DFT results

La2CoAlO6 (P4/mmm) was studied in DFT (PBE), where its average volume per atom equals 11 Å^3/atom.

Within MEAM (force field), TiAl (titanium monoaluminide) (P-6m2) (P = 12 GPa) is found to have a lowest zone-centre optic mode frequency (negative when imaginary) of 244.0 cm^-1.

Within r2SCAN meta-GGA, a two-dimensional crystal of GeS2 (germanium disulphide) is found to have an EA of 4.0 eV.

Within DFT (PBEsol), GeSi2 (C2/m) (-1.5% (001) biaxial strain) (remark: doubtful: the gap is so narrow that the bands may be inverted) is found to have a harmonic average of the effective mass of holes over crystal directions of 0.171 m₀.

Within DFT (PBEsol), antiperovskite Mn3GaC (Pm-3m) (spins ferromagnetic) is found to have a net spin moment of 0.8 μB/atom. In the lab, Mn3GaC (cubic perovskite, Pm-3m) shows a saturation moment per atom of 0.852 μB (ferromagnetic cubic phase).

In2O3 (diindium trioxide) (Pbcn) ((001) biaxial strain, ε_∥ = +1.5%, ε_⊥ = 0) was studied in r2SCAN meta-GGA, where its mean nearest-neighbour (NN) spacing equals 2.163 Å, its minimum first-shell distance around In equals 2.152 Å and its maximum distance from In to its first-shell neighbors equals 2.334 Å.

Cd3ZnTe2Se2 (Cmm2) (+0.75% [010] uniaxial strain) was studied in DFT-LDA, where its calculated minimum direct energy gap equals 0.430 eV.

Within MEAM (force field), Pd (palladium) is found to have a v_L (polycrystal) of 4.673 km s⁻¹, an aggregate shear-wave velocity V_S of 2.035 km s⁻¹ and a Debye temperature from elastic wave velocities of 279.3 K. Experimentally, it has a longitudinal speed of sound of 4540 m/s (fcc, 293 K), a transverse speed of sound of 1900 m/s (fcc) and a Debye temperature of 275 K (fcc, 298 K, calorimetric).

ScIn2GaN4 (Cm) (on the lattice of AlIn2GaN4) was studied in DFT (PBE) (remark: without LO-TO splitting), where its highest phonon wavenumber at q = 0 (without LO–TO splitting) equals 670 cm^-1.

Within PBE+D3(BJ), TaMo3Se5Te3 (Pm) is found to have an E_f of -0.5 eV per atom.

SiGe5N8 (Pm) (-1.5% (001) biaxial strain) was studied in LAK (remark: doubtful), where its harmonic average of the effective mass of holes over crystal directions equals 3.951 m₀.

ZrRuGe2Si2 (C2) was studied in DFT (PBEsol), where its calculated density equals 7.226 g/cm3, its mean nearest-neighbour (NN) spacing equals 2.630 Å, its cell parameter a equals 4.821 Å, its cell parameter along the b axis equals 8.371 Å, its length of lattice vector c equals 5.082 Å and its conventional unit-cell parameter β equals 118.1 degrees.

Within DFT (PBEsol), GaSc3N4 (Pm) is found to have a calculated density of 4.269 g/cm3, a mean nearest-neighbour (NN) spacing of 2.060 Å, a cell parameter a of 4.476 Å, a cell parameter along the b axis of 3.585 Å, a length of lattice vector c of 6.318 Å and a conventional unit-cell parameter β of 90.02 degrees.

Sc3LuN (Pm-3m) was studied in DFT (PBEsol), where its lowest zone-centre optic mode frequency (negative when imaginary) equals 146.1 cm^-1.

Within PET-OMat-S+D3(BJ) (machine-learned potential), WMo3S8 (P-6m2) (+0.75% [11-20] uniaxial strain) is found to have a strain energy per atom of 0.552 meV per atom and a stress along the uniaxial loading direction (positive for tension) of 1.406 GPa.

Within r2SCAN meta-GGA, In2Ga3NAs4 (R3m) is found to have an E_f of -0.3 eV per atom.

Bi2TaS3 (P-3m1) (at 1 GPa) was studied in PET-MAD-S 1.6 (machine-learned potential) (remark: doubtful: it relaxed to a cell whose proportions differ from the given one's by over 8%), where its average volume per atom equals 22 Å^3/atom.

Pb2ZrTiO6 (P4/mmm) was studied in r2SCAN meta-GGA (remark: doubtful), where its electron band mass equals 0.82 m₀.

Au2InGaO4 (C2/m) (-3% [001] uniaxial strain) was studied in r2SCAN meta-GGA, where its maximum distance from Ga to its first-shell neighbors equals 2.047 Å and its average transverse strain equals 0.848 %.

B2 HfRu (-3% (110) biaxial strain) was studied in revPBE, where its N(E) within ~0.2 eV of E_F equals 0.230 states/eV per atom.

A sheet of MgSn3O4 was studied in r2SCAN meta-GGA (remark: doubtful), where its valence band maximum below the vacuum level equals 5.6 eV.

chalcopyrite silver gallium disulfide (P = 2 GPa) was studied in HSE06 hybrid DFT, where its calculated bandgap equals 2.3 eV. In the lab, AgGaS2 (chalcopyrite, I-42d) at ambient pressure shows a band gap of 2.73 eV (300 K).

Within DFT (PBE), B2 LiHg ([110] axis strained by +1.5%, remaining dimensions unchanged) is found to have a calculated bandgap of 0.0 eV.

Within r2SCAN meta-GGA, Ba3ZrNb2O9 (P4/mmm) is found to have a calculated bandgap of 0.0 eV.

Within PBE+D3, a two-dimensional crystal of SnSSe (in-plane ε_xx = ε_yy = +6%) is found to have an electron band mass of 0.40 m₀.

cubic perovskite barium metatitanate was studied in PET-MAD-S 1.6 (machine-learned potential) (remark: without LO-TO splitting), where its highest phonon wavenumber at q = 0 (without LO–TO splitting) equals 458 cm^-1. Measurements on BaTiO3 (tetragonal perovskite, P4mm) find a highest zone-centre phonon of 520 cm⁻¹ (powder, 300 K, Raman spectroscopy).

A two-dimensional crystal of MoSTe (-2% uniaxial strain along the shortest lattice vector) was studied in LDA (VWN), where its calculated bandgap equals 1.0 eV.

Within GFN1-xTB (tight binding), W2SSe3 (P-3m1) (P-3m1 ordered phase, 20% dissimilar pairs) is found to have an average volume per atom of 18 Å^3/atom.

Within DFT (PBEsol), Ga2ScInO6 (R3) (-1% biaxial strain in the (0001) plane) is found to have a cell parameter a of 5.134 Å, a length of lattice vector c of 14.14 Å, a calculated density of 6.098 g/cm3, a mean nearest-neighbour (NN) spacing of 1.966 Å, a minimum first-shell distance around Ga of 1.937 Å and a maximum distance from Ga to its first-shell neighbors of 2.059 Å.

C16 Zr2Rh (-0.75% (001) biaxial strain) was studied in DFT (PBEsol), where its lowest zone-centre optic mode frequency (negative when imaginary) equals 94.13 cm^-1.

Within DFT-LDA, HfV3O8 (C2/m) is found to have an average volume per atom of 10 Å^3/atom.

Within WC, MnAsS (Pnma) (remark: not the ground state) is found to have a net spin moment of 1.3 μB/atom.